Computed values

[DFT (PBEsol)] Ag2HgSiSeTe3 [Cm, no. 8] (remark: doubtful: the gap is so narrow that the bands may be crossed or inverted): theoretical band-gap energy = 0.10 eV
[HSE06+D3] C3H9ISn [P2_1/m, no. 11]: theoretical lowest direct bandgap = 5.239 eV
[r2SCAN0] CuAu-ordered CuInS2 [P-4m2, no. 115], uniaxially strained by -1% along [110]: theoretical band-gap energy = 2.13 eV [expt.: unstrained CuInS2 (I-42d): band gap 1.5 eV (optical absorption and thermoreflectance)]
[DFT (PBEsol)] Ti6CrSb2 (titanium chromium antimonide) [Amm2, no. 38], uniaxially strained by +2% along [001]: electronic DOS in a window of about ±0.2 eV centered on the Fermi energy = 1.074 states/eV per atom, E_strain = 1.328 meV per atom, axial stress under uniaxial loading (tensile positive) = 1.780 GPa